rutile-type ZrO₂ in No. 136 | PBEsol | calculated minimum direct energy gap 3.587 eV [measured: ZrO2 (monoclinic, P21/c): smallest direct gap = 5.3 eV (electron energy loss spectroscopy)]
α-TiNBr in No. 59, biaxially strained by -0.75% in the (001) plane | HSEsol | calculated minimum direct energy gap 1.525 eV
stannite HgCu₂GeS₄, +1.5% strain applied along the [110] axis | RPBE+D3 (remark: doubtful: the gap is so narrow that the bands may be crossed or inverted) | calculated minimum direct energy gap 0.061 eV [measured: unstrained HgCu2GeS4 (high-temperature orthorhombic, Pmn21): band gap = 1.6 eV]
GaScYN₃ in No. 44 | SCAN | calculated minimum direct energy gap 2.047 eV
Ga₃In₅Se₆S₂ in No. 156, +1.6% strain applied along the [0001] axis | LDA | calculated minimum direct energy gap 0.431 eV
ordered Mg₀.₅Zn₀.₅O in No. 8, biaxially strained by +1% in the (010) plane | PBEsol | calculated minimum direct energy gap 1.651 eV [measured: Mg0.5Zn0.5O (alloy, P63mc): band gap = 4.5 eV (film)]
Pb₃S₂Se in No. 164 | GW (G₀W₀@PBE) | calculated minimum direct energy gap 0.626 eV
Si₃Ge₂Sn in No. 156 | r2SCAN (remark: doubtful: the gap is so narrow that the bands may be crossed or inverted) | calculated minimum direct energy gap 0.090 eV
AlScO₃ in No. 127 | HSE06 | calculated minimum direct energy gap 3.949 eV
In2AsAlN4 in Pm | PBEsol | calculated minimum direct energy gap 0.521 eV
CsLiTa2O6 in Fm-3m, at 2.5 GPa | PBE0@PBE | calculated minimum direct energy gap 4.576 eV
RuSe₂ in No. 58 | rSCAN | calculated minimum direct energy gap 1.334 eV
SnSiO4 in Cmmm | PBE0@PBE | calculated minimum direct energy gap 4.760 eV
WZ InP | PBE | calculated minimum direct energy gap 0.502 eV [measured: InP (P63mc): band gap = 1.42 eV (nanostructure, 300 K, photoluminescence)]
ZnS in No. 194 | PBE | calculated minimum direct energy gap 1.514 eV [measured: ZnS (F-43m): band gap = 3.7 eV (295 K, optical transmission)]
HfGeO4 in P-4m2 | GW (G₀W₀@PBE) | calculated minimum direct energy gap 1.906 eV
ordered In₀.₇₅Ga₀.₂₅As in No. 215 | HSEsol | calculated minimum direct energy gap 0.164 eV [measured: In0.75Ga0.25As (alloy, F-43m): band gap = 0.57 eV (13 K, photoluminescence)]
alpha-BeSO₄, under 8 GPa pressure | PBE | calculated minimum direct energy gap 7.847 eV
GeSc2Te4, sheet, +1.6% uniaxial strain along a shortest lattice vector | HSE06 | calculated minimum direct energy gap 1.652 eV
SnTi₃O₈ in No. 71 | LDA+U | calculated minimum direct energy gap 1.860 eV
GaLuN₂ in No. 166, same cell size and shape as ScGaN₂ | optB88-vdW | calculated minimum direct energy gap 2.328 eV
3C-GaP | SCAN | calculated minimum direct energy gap 2.180 eV [measured: smallest direct gap = 2.76 eV (300 K)]
ordered Ga₀.₅Al₀.₅As in No. 156 | HSE06@PBE | calculated minimum direct energy gap 1.631 eV
ScTaO4 in P2/c, on the lattice of DyTaO4 | HSE06 | calculated minimum direct energy gap 5.283 eV
CuAgCl₂ in No. 156, same cell size and shape as AgCuBr₂ | PBE0+D3(BJ)-ATM | calculated minimum direct energy gap 2.782 eV
SnHfO₄ in No. 123 | HSE06@PBE | calculated minimum direct energy gap 2.510 eV
willemite-II Si₃N₄, shear strain of +3.38% between the [001] and [110] directions | PBE | calculated minimum direct energy gap 3.952 eV [measured: unstrained Si3N4 (c (cubic), Fd-3m): band gap = 4.8 eV]
tetragonal perovskite TiPbO₃, same cell size and shape as BaTiO₃ | HSEsol | calculated minimum direct energy gap 3.546 eV
Zn₂Pb₃S₄Se in No. 160 | PBEsol | calculated minimum direct energy gap 0.731 eV
AlScLa₂O₆ in No. 123 | HSE06 | calculated minimum direct energy gap 4.370 eV
Cd₆SSe₅ in No. 146 | optB88-vdW | calculated minimum direct energy gap 0.624 eV
SnZrSe₄ in No. 164 | PBE (remark: doubtful: the gap is so narrow that the bands may be crossed or inverted) | calculated minimum direct energy gap 0.918 eV